First-principles data

Formula  Space group  Case  Method  Result  observed
InTiF₅  Imm2, orthorhombic  -  HSE06  calculated smallest direct gap 2.973 eV; hole mass (harmonic mean over directions) 0.910 m_e  -
V2Mo3Cr4  P-3m1  (10-10) surface, 7.3 Å film  r²SCAN+rVV10  surface energy 3.75 J/m²  -
Ce₂Fe₁₂P₇  P-6, hexagonal  As_P (site 1 of 3), site fraction 1/14  PET-OMat-S (machine-learned potential)  substitution energy 1.36 eV  -
ScHfN  P3m1  -  HSE06  density of states within about 0.2 eV of the Fermi level 0.528 states/eV per atom; mean Fermi velocity 3.538 10⁵ m/s  -
Y₂CoIr₂Rh  C2/m, monoclinic  -  MACE-MPA-0 (machine-learned potential)  volume 17.6 Å³ per atom  -
Ca₂Pt₇GaP₃  F222, orthorhombic  Se_P (4-fold site), site fraction 1/12  HSE06  substitution energy 0.52 eV  -
Ru9Ir7  P3m1  -  BEEF-vdW  density of states within about 0.4 eV of the Fermi level 0.960 states/eV per atom  -
thortveitite-type Lu₂Si₂O₇  -  Ta_Lu, site fraction 1/6  OFR2  net spin moment of the cell 2 μB; largest spin moment on one atom 1.368 μB  -
Sc₄SbTeSeS  P2/m, monoclinic  -  PET-MAD-S 1.6 (machine-learned potential)  shear modulus (Hill average) 44.17 GPa; Young's modulus (Hill average) 110.5 GPa; highest zone-centre vibration of the computed cell 314.4 cm⁻¹; energy of mixing from Sc4SbTeSe2 and Sc4SbTeS2 in the P2/m structure -8.670 meV/atom; Poisson's ratio (Hill average) 0.251; longitudinal speed of sound in a polycrystal 5.106 km/s  -
Zr3Au  P4/mmm  -  PBEsol  volume 20.8 Å³ per atom  Zr3Au (Pm-3n): volume 20.64 Å³/atom (diffraction)
Zr6AlN  R-3  (11-20) surface, 4.2 Å film  r2SCAN  surface energy 1.85 J/m²  -
Ti₄N₃  I4/mmm, tetragonal  -  PBEsol  bulk modulus 250 GPa  -